ReFe2Ni (P4/mmm), at 2.5 GPa by PET-OMat-S (machine-learned potential) (remark: doubtful: it relaxed to a cell whose proportions differ from the given one's by over 8%; without LO-TO splitting) → top zone-centre optical mode 259 1/cm
Al4PAs3 (Amm2), at 2 GPa by DFT-PBEsol (remark: without LO-TO splitting) → top zone-centre optical mode 414 1/cm
AlGa3P2Sb2 (C2) by DFT-PBEsol (remark: without LO-TO splitting) → top zone-centre optical mode 420 1/cm
CdHgZn2Se4 (Cm), -1% uniaxial strain along [100] by DFT-r2SCAN (remark: without LO-TO splitting) → top zone-centre optical mode 207 1/cm
TaRhCu4 (F-43m) by PET-OMat-S (machine-learned potential) (remark: without LO-TO splitting) → top zone-centre optical mode 383 1/cm
MoRuIrO6 (P3m1), -1% biaxial strain in the (0001) plane by PET-OMat-S (machine-learned potential) (remark: without LO-TO splitting) → top zone-centre optical mode 597 1/cm
Nb5Ga (P2/m), +0.75% uniaxial strain along [100] by MACE-MPA-0 (machine-learned potential) (remark: without LO-TO splitting) → top zone-centre optical mode 226 1/cm
BeMgSn2P4 (I-42m), on the lattice of BeMgSn2As4 by DFT-r2SCAN (remark: without LO-TO splitting) → top zone-centre optical mode 434 1/cm
Cu2SnS3 (Imm2), -2% biaxial strain in the (001) plane by DFT-r2SCAN (remark: without LO-TO splitting) → top zone-centre optical mode 359 1/cm
CaRh3SnGe (P-6m2) by DFT-HSE06 (remark: without LO-TO splitting) → top zone-centre optical mode 271 1/cm
InAl4P5 (R3m), at 4.5 GPa by DFT-PBEsol (remark: without LO-TO splitting) → top zone-centre optical mode 490 1/cm
SrAg2SiS4 (I222) by PET-MAD-S 1.6+D3(BJ) (machine-learned potential) (remark: without LO-TO splitting) → top zone-centre optical mode 511 1/cm
RbLaS2 (R3m) by DFT-PBEsol (remark: without LO-TO splitting) → top zone-centre optical mode 240 1/cm
Ba2CaRuS6 (I4/m) by DFT-r2SCAN (remark: without LO-TO splitting) → top zone-centre optical mode 392 1/cm
rock-salt CdSe, +2% biaxial strain in the (001) plane by DFT-PBEsol (remark: without LO-TO splitting) → top zone-centre optical mode 123 1/cm; vs experiment: unstrained CdSe (phase not stated): zone-centre TO phonon 171 cm⁻¹ (77 K, A1, Raman scattering)
Pb4GeSn3 (Cm) by DFT-PBEsol (remark: without LO-TO splitting) → top zone-centre optical mode 184 1/cm
tetragonal BaWO4, at 3 GPa by DFT-r2SCAN (remark: without LO-TO splitting) → top zone-centre optical mode 947 1/cm; vs experiment: BaWO4 (scheelite, I41/a) at ambient pressure: highest zone-centre phonon 926 cm⁻¹ (single crystal, 300 K, Raman scattering)
RbKNaSb (F-43m) by DFT (LDA) (remark: without LO-TO splitting) → top zone-centre optical mode 134 1/cm
MgScSe2 (P4/mmm) by DFT-PBEsol (remark: without LO-TO splitting) → top zone-centre optical mode 241 1/cm
RbHgInF6 (P312) by N12 (remark: without LO-TO splitting) → top zone-centre optical mode 464 1/cm
full-Heusler MnNi2Sb by DFT-HSE06 (remark: without LO-TO splitting) → top zone-centre optical mode 203 1/cm
CsMgI3 (P6_3/mmc) by vdW-DF3-opt1 (remark: without LO-TO splitting) → top zone-centre optical mode 279 1/cm
TiLiB (Cmcm) by DFT-HSE06 (remark: without LO-TO splitting) → top zone-centre optical mode 916 1/cm
Ta3Se (Pm-3n) by DFT-PBEsol (remark: without LO-TO splitting) → top zone-centre optical mode 248 1/cm
Cu2Co2PtNi (P4/mmm), +0.5% biaxial strain in the (001) plane by EAM (force field) (remark: without LO-TO splitting) → top zone-centre optical mode 285 1/cm
K2CdPbO4 (P2/m) by DFT-PBEsol (remark: without LO-TO splitting) → top zone-centre optical mode 461 1/cm
Pt3Pd2 (P-3m1) by DFT-r2SCAN (remark: without LO-TO splitting) → top zone-centre optical mode 203 1/cm
HfZrS4 (P2/m), -2% uniaxial strain along [010] by HSE06+D3 (remark: without LO-TO splitting) → top zone-centre optical mode 360 1/cm
BeZnI3Br (P1) by r2SCAN+D3(BJ) (remark: without LO-TO splitting) → top zone-centre optical mode 462 1/cm
Na4Zr2Se3S3 (Cm) by DFT-PBEsol (remark: without LO-TO splitting) → top zone-centre optical mode 404 1/cm
Mg2CdZnO4 (P4mm) by DFT-PBEsol (remark: without LO-TO splitting) → top zone-centre optical mode 562 1/cm
BN (P-6m2), +1.5% uniaxial strain along [0001], other dimensions held by vdW-DF-cx (remark: without LO-TO splitting) → top zone-centre optical mode 1386 1/cm; vs experiment: unstrained BN (hexagonal, AA' stacking, P63/mmc): highest zone-centre phonon 1367 cm⁻¹ (infrared spectroscopy)